First-principles data

Mg2LuAg (F-43m), on the lattice of Mg2LaAg / DFT (LDA) / electronic density of states near the Fermi level (within about 0.2 eV): 0.711 states/eV per atom / Fermi velocity averaged over the Fermi surface: 5.185 10⁵ m/s
tetragonal Ag2CuAsO4 (#82) / DFT-HSE06 / calculated direct band gap: 0.192 eV
B2 RhAl (#221) / DFT-PBEsol / ΔHf: -1.09 eV atom⁻¹ [measured: formation enthalpy -212.7 kJ/mol (powder, direct synthesis calorimetry)]
Zn5SSe2Te2 (R3m) / DFT-PBEsol / bulk modulus K: 59 GPa
monoclinic W2SnSeS4Te (#8) / DFT-HSE06 / calculated band gap: 0.76 eV
tetragonal Sr2NbO4 (#139) / DFT-HSE06 / elastic stiffness constant C33: 242.8 GPa / elastic stiffness constant C44: 56.93 GPa / VRH Poisson's ratio: 0.306 / polycrystalline longitudinal elastic wave velocity vl: 6.321 km s⁻¹ / S-wave velocity of the polycrystalline material: 3.341 km s⁻¹ / Debye temperature from elastic wave velocities: 456.0 K
monoclinic ordered PbSnSe0.5S0.5Te (#6) / DFT-PBEsol / polycrystalline shear modulus in the Voigt-Reuss-Hill approximation: 27.35 GPa / E_VRH: 68.50 GPa / enthalpy of mixing ΔH_mix from the P21/m end members PbSnSTe and PbSnSeTe: 2.603 meV atom⁻¹ / VRH Poisson's ratio: 0.253 / polycrystalline longitudinal elastic wave velocity vl: 3.366 km s⁻¹ / S-wave velocity of the polycrystalline material: 1.937 km s⁻¹
tetragonal ordered CdS0.6Se0.4 (#119), -1% [001] uniaxial strain / Stillinger-Weber (force field) / strain energy Es: 0.640 meV atom⁻¹ / uniaxial stress (+ tensile, − compressive): -0.785 GPa
rhombohedral Zr2InN (#160) / DFT-PBEsol / elastic stiffness constant C13: 95.63 GPa / elastic stiffness constant C33: 241.5 GPa / elastic stiffness constant C44: 85.39 GPa / direction-averaged Drude plasma frequency: 3.518 eV / basal-plane Drude plasma energy ħω_p: 3.861 eV / Drude plasma energy ħω_p along the c axis: 2.706 eV
Ag2ThBr6 (P-31m) / optB88-vdW / calculated direct band gap: 2.936 eV
antifluorite Li2O / r2SCAN+D3(BJ) / calculated band gap: 5.83 eV [measured: band gap 8.0 eV (single crystal)]
orthorhombic Hf2TaAlC4 (#47) / optPBE-vdW / electronic density of states near the Fermi level (within about 0.2 eV): 0.131 states/eV per atom
monoclinic ordered Zr2PSe1.5S0.5 (#6), -2.25% [100] uniaxial strain / r2SCAN+D3(BJ) (remark: doubtful) / electronic density of states near the Fermi level (within about 0.2 eV): 0.328 states/eV per atom
rhombohedral BaSnO3 (#167), using the PbSnO3 cell parameters / DFT-HSE06 / calculated direct band gap: 3.186 eV [measured: unstrained BaSnO3 (cubic perovskite, Pm-3m): smallest direct gap 3.1 eV (single crystal, optical transmission)]
trigonal ordered Sn0.75Ge0.25S0.5Se1.5 (#156), -0.8% (0001) biaxial strain / HSE06+D3(BJ) / calculated band gap: 0.69 eV
monoclinic CuSe (#12) / DFT-HSE06 / electronic density of states near the Fermi level (within about 0.4 eV): 0.277 states/eV per atom